First-principles data

ScHf2Ir3 (P4/mmm) by PET-OMAD-S (machine-learned potential) => elastic constant C44 82.61 GPa, Poisson's ratio (Hill average) 0.340, longitudinal speed of sound in a polycrystal 4.066 km/s, transverse speed of sound in a polycrystal 2.002 km/s, elastic Debye temperature 261.2 K
InB3N4 (P-43m) by PBEsol => shear modulus (Hill average) 151.0 GPa, Young's modulus (Hill average) 383.5 GPa, elastic constant C11 456.5 GPa, elastic constant C12 188.0 GPa, elastic constant C44 163.3 GPa
SrZn2MgGa (I4mm) by PET-MAD-S 1.6 (machine-learned potential) => volume 22.1 Å³/atom
Na3TeO3F3 (R3) by HSE06 => calculated band gap 4.65 eV
HfMoSi2C4 (P3m1) by PBEsol (remark: doubtful: the cell is unstable against strain in DFT) => elastic constant C11 331.3 GPa, elastic constant C12 129.1 GPa, elastic constant C13 120.5 GPa, elastic constant C33 402.9 GPa, elastic constant C44 -303.9 GPa
K2NiF4-type distrontium titanate, +1.5% biaxial strain parallel to (110) by HSE06 => volume 13.8 Å³/atom [observed: unstrained Sr2TiO4 (I4/mmm): volume 13.58 Å³/atom (diffraction)]
AgZn2AlSe2S2 (Fmm2) by PBEsol => shear modulus (Hill average) 25.45 GPa, Young's modulus (Hill average) 68.07 GPa, highest zone-centre vibration of the computed cell 411.2 cm⁻¹, energy of mixing from AgZn2AlSe4 and AgZn2AlS4 in the I-42m structure 7.622 meV/atom, Poisson's ratio (Hill average) 0.338, longitudinal speed of sound in a polycrystal 4.696 km/s
MgCd2ZnTe4 (Pmm2) by r2SCAN-L => formation energy -0.64 eV/atom
BeZnS2 (P-4m2) by HSE06 => calculated band gap 4.13 eV
NaLiZnSeS (Cm) by PBEsol => longitudinal speed of sound in a polycrystal 4.405 km/s, transverse speed of sound in a polycrystal 2.516 km/s, elastic Debye temperature 310.8 K
TlSbTeO6 (P312) by MACE-MPA-0 (machine-learned potential) => elastic constant C44 11.27 GPa, Poisson's ratio (Hill average) 0.303, longitudinal speed of sound in a polycrystal 3.831 km/s, transverse speed of sound in a polycrystal 2.038 km/s, elastic Debye temperature 262.1 K
Sn2S (P63/mmc) by HSE06 => calculated band gap 0.00 eV
AgCuCl6 (R-3) by HISS (remark: without LO-TO splitting) => highest zone-center phonon 306 cm-1
SrNiSn2Ge (I4mm) by HSE06 => density of states within about 0.2 eV of the Fermi level 0.251 states/eV per atom
half-Heusler titanium nickel stannide (F-43m) by LDA => formation energy -0.64 eV/atom
Sb2Al2PAs3 (R3m) by r2SCAN => formation energy -0.10 eV/atom
MgCa4O5 (I4/m) by LDA (remark: doubtful: it includes the strain energy of another functional's geometry) => formation energy -3.12 eV/atom
MnGa2S2Se2 (P1) by r2SCAN+rVV10 => largest spin moment on one atom 4.342 μB
Hf2Zr3Rh (R-3m), cell parameters taken from Hf2Ti3Rh by LDA => density of states within about 0.2 eV of the Fermi level 0.946 states/eV per atom
In3GaTeSe3 (Pm) by r2SCAN+D3(BJ) (remark: doubtful: it includes the strain energy of another functional's geometry) => formation energy -0.54 eV/atom
Zr3N (P6_322) by LDA (remark: doubtful: the average over energy may be far from the value at the Fermi level itself, and can even change the other way) => density of states within about 0.2 eV of the Fermi level 0.741 states/eV per atom
BaCaO2 (P63/mmc) by HSE06 => lowest optical phonon at the zone centre (negative if imaginary) 67.05 cm⁻¹
CoI3 (R-3) by rVV10 => volume 31.5 Å³/atom
Mg2Cd2Se2TeS (P1) by PBEsol => formation energy -0.84 eV/atom